Simulation summary

| Formula | Symmetry | System | expt. | Method | Remark | Result |
|---|---|---|---|---|---|---|
| YCuTe2(11-20) slab | P3m1 | film 4.3 angstroms in thickness | - | DFT (PBEsol) | - | ionization potential 5.06 eV |
| InAlNSb | R3m | neutral F interstitial, 28-atom cell | - | DFT-LDA | - | largest shift of a host atom 0.254 Å |
| Pt2GeSi(010) slab | Pmc2_1 | film 17.9 angstroms in thickness | - | DFT (PBE) | - | density of states within about 0.2 eV of the Fermi level 0.367 states/eV per atom |
| SrMgF4 | Cmc2_1 | - | - | DFT (PBE) | - | formation energy -3.69 eV/atom |
| beta-Ge3N4(0001) slab | P6_3/m | film 7.7 angstroms in thickness | - | HSE06@PBE | - | electron affinity 4.73 eV |
| B1 MgO | - | point defect Cu_Mg, 1 in every 16 substituted | - | r2SCAN meta-GGA | - | net spin moment of the cell 0.999 μB; largest spin moment on one atom 0.644 μB |
| Li2SnN2(10-11) slab | P-3m1 | film 10.1 angstroms in thickness | - | DFT (PBE) | - | mean distance to the nearest neighbour 2.107 Å; distance between the film's outermost nuclei 9.421 Å; shortest distance between two atoms 2.037 Å |
| GeC | R3m | point defect Vac_C^{0} (site 5 of 5), 30-atom cell, Ge-rich growth conditions | - | DFT (PBEsol) | - | formation energy 3.22 eV |
| TiSi2C3 | P6_3mc | point defect N_C (next to 4 Si), 5.56% N doping | - | r2SCAN meta-GGA | - | lattice constant a 3.133 Å; lattice constant c 15.78 Å; mean distance from the doped site to its 4 nearest neighbours 1.934 Å; change in volume per atom -0.546 % |
| cubic BAs | F-43m | (110) surface, 10.1 Å film | - | PBEsol+D3 | - | ionization potential 5.05 eV |
| Sr2MgB2O6(100) slab | C2/m | film 11.8 angstroms in thickness | - | DFT (PBEsol) | - | mean distance to the nearest neighbour 1.657 Å; distance between the film's outermost nuclei 11.66 Å; shortest distance between two atoms 1.347 Å |
| HfFeGe | P-62m | - | - | DFT-LDA | doubtful | magnetic moment 0.07 μB/atom |
| Ga4Se3S | R3m | point defect Vac_Ga^{0} (site 3 of 4), supercell of 32 atoms | - | PBE+D3(BJ) | doubtful: the moment doesn't fit the electron count, so bands are partly filled on this k-mesh | calculated widest gap near the Fermi level 0.319 eV; calculated gap between filled and empty levels 0.000 eV |
| Sn3Si7 | Cm | point defect Vac_Si^{0} (site 1 of 7), supercell of 30 atoms | - | DFT (PBEsol) | doubtful | net spin moment of the cell 0.235 μB; largest spin moment on one atom 0.030 μB |
| Zr | Fm-3m | - | Zr (Im-3m): volume 23.72 Å³/atom (diffraction) | DFT (PBEsol) | - | volume 22.2 Å³/atom |
| W3GeSi5(010) slab | Fmm2 | film 20.5 angstroms in thickness | - | DFT-LDA | doubtful: it includes the strain energy of another functional's geometry | surface energy 2.76 J/m2 |